* CaCd2Cl8Mg (P2/m, No. 10), +3.38% shear deformation between [010] and [100]: HSE06@PBE calculated smallest direct gap 5.122 eV
* As3GaIn2 (P3m1, No. 156), using the In2GaP3 cell parameters: HSE06 calculated smallest direct gap 1.018 eV
* beta-quartz silicon(IV) oxide, (11-20) plane strained biaxially by +2%: HSE06 calculated smallest direct gap 7.581 eV [experimental value: unstrained SiO2 (P42/mnm): optical gap 8.75 eV (single crystal, 290 K, optical absorption threshold)]
* BaCO3 (Pnma): LDA calculated smallest direct gap 4.093 eV
* WMoSeSTe2 (P3m1), -0.8% uniaxial strain along [11-20]: rev-vdW-DF2 calculated smallest direct gap 0.875 eV
* ordered MgS0.25Se0.25Te0.5 (Amm2, No. 38): r2SCAN calculated smallest direct gap 2.401 eV
* vacancy-ordered double perovskite Cs2PbCl6 (Fm-3m), at 3 GPa: PBE calculated smallest direct gap 1.001 eV
* ordered W0.5Mo0.5SSe (P-6m2, No. 187), (0001) plane strained biaxially by +1.5%: LDA calculated smallest direct gap 0.596 eV [experimental value: W0.5Mo0.5SSe (alloy, P63/mmc): optical gap 1.74 eV (nanostructure, UV-Vis absorbance)]
* HInO2 (Pmn2_1, No. 31), under uniaxial strain of +3% in the [001] direction: HSE06@PBE calculated smallest direct gap 3.400 eV [experimental value: HInO2 (Pmn21): optical gap 3.7 eV (at an unstated temperature, by diffuse reflectance, on a powder)]
* sodium lanthanum titanate (I-42m, No. 121), under uniaxial strain of -2.25% in the [001] direction: r2SCAN calculated smallest direct gap 2.507 eV
* ordered W0.5Mo0.5O3 (Amm2, No. 38), under 4.5 GPa pressure: PBE calculated smallest direct gap 1.358 eV
* C2SiTi (R3m, No. 160), ε = +3.6% along [0001], all other strain components zero: optB88-vdW calculated smallest direct gap 1.282 eV
* AlGaO3 (Cm, No. 8), (001) plane strained biaxially by +0.75%: PBE0@PBE calculated smallest direct gap 5.758 eV [experimental value: AlGaO3 (alloy, R-3c): band gap 6.45 eV (film, XPS energy-loss onset)]
* ordered Sn0.5Ge0.5O2 (Cmmm, No. 65), ε = +4.5% along [100], all other strain components zero: HSE06@PBE calculated smallest direct gap 2.184 eV
* CdK2O6Se2 (R-3m, No. 166): HSE06@PBE calculated smallest direct gap 5.391 eV
* CdZnTe2 (P-4m2), +2.4% biaxial strain in the (110) plane, other dimensions held: PBE0@PBE calculated smallest direct gap 2.139 eV